Computed values

rutile SnO2 (space group P42/mnm), (100) surface, 9.5 Å film by PBEsol → ⟨d_NN⟩ 2.033 angstrom, film thickness measured between the outermost atomic centers 9.277 angstrom, shortest nearest-neighbor distance 2.005 angstrom
ordered MgSe₀.₅Te₀.₅ (space group Pmn2₁) by rSCAN → cell volume per atom 30 Å3/atom
(1 1 1) cuprite-type argentous oxide surface (space group Pn3̄m), 5.4 Å film by LDA → ⟨d_NN⟩ 2.017 angstrom, film thickness measured between the outermost atomic centers 4.080 angstrom, shortest nearest-neighbor distance 1.990 angstrom
Rb2ClI (space group P4/mmm) by r2SCAN (remark: doubtful) → orientationally averaged effective hole mass (harmonic average) 0.975 m_0
WFeGa2Ge2 (space group P-4m2) by r2SCAN → net magnetization 0.5 μB per atom
Sb₂AsClBr₂ (space group Pmn2₁) by HSE06@PBE (remark: doubtful: the cell's symmetry or starting geometry may have kept it from a lower structure) → calculated direct gap E_g,dir 0.556 eV
(1 0 0) t-hafnium dioxide surface, 9.0 Å film by LDA → VBM depth below vacuum 5.3 eV
AlP (space group Imm2), under -1% of biaxial strain in the (110) plane by HSE06@PBE → calculated largest spacing between adjacent energy levels near the Fermi level 2.170 eV, calculated energy gap between occupied and unoccupied states 2.170 eV [expt.: unstrained AlP (F-43m): band gap = 2.45 eV (300 K, indirect absorption edge)]
SnCaZn2Hf4O12 (space group Immm) by PBE → calculated electronic band gap 3.6 eV
ordered Mg₀.₅Cd₀.₂₅Zn₀.₂₅S (space group Pm), Sb_{S} (next to 3 Mg and 1 Zn), 1 in 16 by PBE0 → calculated largest spacing between adjacent energy levels near the Fermi level 1.282 eV, calculated energy gap between occupied and unoccupied states 0.000 eV, maximum spin magnetic moment on a single atom 0.331 μ_B
intermetallic TaIn (space group Pm3̄m) by PBE → cell volume per atom 20 Å3/atom
GeSi₂O₆ (space group C2) by PBEsol → unit-cell edge length a 8.666 angstrom, cell length b 4.931 angstrom, length of lattice vector c 5.511 angstrom
(0 1 0) intermetallic FeCoNi surface (space group Imm2), 7.0 Å film by PBEsol → density of states within about 0.2 eV of the Fermi energy 1.162 states/eV per atom, spin polarization P close to the Fermi level -72.22 %, maximum spin magnetic moment on a single atom 2.837 μ_B
(112̄0) intermetallic CoCu₃Al₂ surface (space group R3̄m), 5.8 Å film by PBEsol (remark: doubtful) → spin polarization P close to the Fermi level -50.56 %
(1 1 0) zinc blende magnesium selenide surface, 8.4 Å film by PBEsol → VBM depth below vacuum 6.3 eV
MnV (space group Pm-3m) by PBE → density of states within about 0.2 eV of the Fermi energy 0.356 states/eV per atom, Fermi-surface average of v_F 5.090 10⁵ m/s
ordered Cs₀.₅Li₀.₅AuS (space group C2/m) by PET-OMat-S (machine-learned potential) → E_form -0.8 eV/atom
GeSn2N4 (space group P21/m) by r2SCAN → mean Ge–neighbor distance (4 nearest neighbors) 1.871 angstrom
ordered In₀.₇₅Ga₀.₂₅Se (space group Pm), two-dimensional structure, 2 layers by HSE06 (remark: doubtful) → VBM depth below vacuum 5.9 eV
HfZrTiSe6 (space group R3) by rev-vdW-DF2 (remark: doubtful) → density of states within about 0.2 eV of the Fermi energy 0.148 states/eV per atom
TaSiC₂ (space group R3m) by optB86b-vdW → density of states within about 0.4 eV of the Fermi energy 0.341 states/eV per atom
intermetallic Fe₉Co₇ (space group Pm3̄m) by PBEsol (remark: doubtful) → density of states within about 0.4 eV of the Fermi energy 0.711 states/eV per atom
HfZr₂N₃ (hafnium zirconium nitride) (space group I4/mmm), (1 1 0) slab, 6.9 Å film by rev-vdW-DF2 (remark: doubtful: it includes the strain energy of another functional's geometry) → specific surface energy 1.8 J m-2
(0001) double hexagonal close-packed lanthanum metal surface, 21.2 Å film by revPBE (remark: doubtful: it includes the strain energy of another functional's geometry) → specific surface energy 0.6 J m-2
Sc₂SeTe₂ (space group R3̄m) by PBE+D3(BJ) → E_form -1.3 eV/atom
In3GaTe2Se2 (space group P3m1) by PBE+D3(BJ) → unit-cell edge length a 4.117 angstrom, length of lattice vector c 16.75 angstrom
intermetallic PtAgCu₂ (space group Pmm2) by PET-OMAD-S (machine-learned potential) → E_form 0.0 eV/atom
(0 1 0) ordered Hf₁.₅Ti₀.₅N surface (space group Amm2), 15.0 Å film by PBEsol → ⟨d_NN⟩ 2.149 angstrom, film thickness measured between the outermost atomic centers 14.06 angstrom, shortest nearest-neighbor distance 2.081 angstrom
PdBr2 (space group C2/c), Te substituting for Br, 6.25% Te by PBE+D3(BJ) → calculated energy gap between occupied and unoccupied states 0.000 eV
Zr₂GaSb (zirconium gallium antimonide) (space group Amm2) by PET-OMAD-S (machine-learned potential) → shear modulus (VRH average) 44.72 GPa, E_Hill 117.5 GPa, Poisson's ratio (Voigt–Reuss–Hill average) 0.314, longitudinal sound velocity v_l (polycrystalline) 4.665 km/s, speed of sound (shear waves, polycrystal) 2.429 km/s, Debye temperature from elastic constants 295.8 K
(112̄0) ordered Mg₀.₅Zn₀.₅O surface (space group R3m), 8.1 Å film by rigid-ion Morse (force field) → specific surface energy 1.3 J m-2
intermetallic FePt₂Ni₅ (space group P4/mmm), Pd_{Ni} (next to 8 Ni and 4 Pt), 5% Pd by PBEsol → density of states within about 0.4 eV of the Fermi energy 1.245 states/eV per atom, spin polarization P close to the Fermi level -39.97 %, total magnetization of the cell 26.54 μ_B, maximum spin magnetic moment on a single atom 2.920 μ_B